First-principles data

ordered AlP₀.₈As₀.₂(1 0 0) (space group I4̄), 4.4 Å thick film by LDA => theoretical band gap 0.80 eV
TaRuCoAl(1 1 0) (space group P4mm), 6.6 Å thick film by PBE (remark: doubtful) => density of states within about 0.2 eV of the Fermi level 0.522 states/eV per atom
Ca₄ClF₇ (space group P4̄3m) by PBEsol => highest zone-centre vibration of the computed cell 356.1 cm⁻¹
NbMoTa2S8 (space group Pmmm) by PBE => density 5.580 g/cm³, mean distance to the nearest neighbour 2.419 Å, lattice constant a 3.327 Å, lattice constant b 8.488 Å, lattice constant c 8.507 Å, mean distance from Ta to its 6 nearest neighbours 2.443 Å
MoSiC₂ (space group P3m1) by r2SCAN => formation energy 0.21 eV per atom
MnFeNi2 (space group I-4m2), (100) surface, 7.1 Å film by r2SCAN (remark: doubtful) => spin polarisation near the Fermi level -55.00 %
W3MoS8 (space group Pmm2), neutral Mo-on-S antisite (site 2 of 4), 24-atom cell by r2SCAN+rVV10 => net spin moment of the cell 2.001 μB, largest spin moment on one atom 1.935 μB
aluminium nitride (space group F4̄3m) by PBE => volume 10.6 Å³ per atom; vs experimental value: AlN (P63mc): volume 10.43 Å³/atom (diffraction)
Li₃Ag (space group Fm3̄m), Ag_Li× defect (next to 8 Li), supercell of 32 atoms by r2SCAN => density of states within about 0.4 eV of the Fermi level 0.343 states/eV per atom
Na₈TiSn₃O₁₂ (space group C2) by MACE-MPA-0 (machine-learned potential) => transverse speed of sound in a polycrystal 3.456 km/s, elastic Debye temperature 493.4 K
AlInGa₂S₆ (space group R3) by GW (G0W0 from PBEsol) => theoretical band gap 1.96 eV
ordered In₀.₅Ga₀.₅P (space group P3m1) by HSE06@PBE => theoretical smallest direct gap 1.209 eV; vs experimental value: In0.5Ga0.5P (alloy, F-43m): band gap 1.92 eV (298 K, totally disordered alloy, near 1:1 Ga:In)
CdHgSSe (space group P3m1) by PBE => lowest optical phonon at the zone centre (negative if imaginary) 29.56 cm⁻¹
CdHgZn2Se2S2 (space group Pm) by LDA => formation energy -0.58 eV per atom
cobalt(II) metavanadate (space group C2/m), v_V× defect, supercell of 27 atoms by PBE => net spin moment of the cell 10 μB, largest spin moment on one atom 2.718 μB
Sb₂STe₂ (space group R3m), Cl_S defect, 1 out of 7 by PET-OMat-S+D3(BJ) (machine-learned potential) => substitution energy -0.86 eV